First-principles data

rhombohedral ordered Sc0.5In0.5N (space group R-3m, no. 166), ε_biax = +3% in the (10-10) plane
functional: PET-OMAD-S+D3(BJ) (machine-learned potential)
volume: 12.0 Å³ per atom

tetragonal ordered Ti0.75Zr0.25O2 (space group P-4m2, no. 115)
functional: PET-OMat-S (machine-learned potential)
volume: 10.5 Å³ per atom

Ti2InC MAX phase, under 12 GPa
functional: PBEsol
volume: 13.6 Å³ per atom

tetragonal Pb8Sb4OH2 (space group I4/mmm, no. 139)
functional: MACE-MPA-0 (machine-learned potential)
volume: 27.0 Å³ per atom

monoclinic ordered VTa0.5Nb0.5O4 (space group C2/m, no. 12)
functional: PBE
volume: 11.2 Å³ per atom

monoclinic Na2ZnTe2 (space group P2_1/c, no. 14)
functional: PBE
volume: 30.5 Å³ per atom

trigonal Al3P2As (space group P3m1, no. 156)
functional: PET-MAD-S 1.6 (machine-learned potential)
volume: 21.3 Å³ per atom

rhombohedral ordered Cd0.25Zn0.75O (space group R3m, no. 160), ε_biax = +0.75% in the (0001) plane
functional: PBEsol
volume: 12.9 Å³ per atom

hexagonal HfMoN2 (space group P-6m2, no. 187), ε_biax = +1.5% in the (11-20) plane
functional: RPBE
volume: 11.2 Å³ per atom

rhombohedral Ga2InB3N6 (space group R3, no. 146), under 3 GPa
functional: r²SCAN+rVV10
volume: 10.9 Å³ per atom

trigonal ordered Sc0.5Ga0.5N (space group P3m1, no. 156), under 3 GPa
functional: PBE
volume: 13.0 Å³ per atom

SrGeTeSe6 (space group P312)
functional: SevenNet-0 (machine-learned potential)
volume: 29.8 Å³ per atom

orthorhombic FeB (space group Pnma, no. 62), non-spin-polarized
functional: PBEsol
volume: 7.6 Å³ per atom
observed: FeB (Pnma): volume = 8.23 Å³/atom (300 K, diffraction)

rhombohedral InGa6As7 (space group R3m, no. 160), under 2 GPa
functional: MACE-MPA-0 (machine-learned potential)
volume: 23.8 Å³ per atom

tetragonal LaNbO4 (space group I4_1/a, no. 88)
functional: PET-MAD-S 1.6 (machine-learned potential)
volume: 14.1 Å³ per atom
observed: LaNbO4 (C2/c): volume = 13.95 Å³/atom (diffraction)

tetragonal LiLaSb2O7 (space group I-4m2, no. 119)
functional: PBEsol
volume: 13.7 Å³ per atom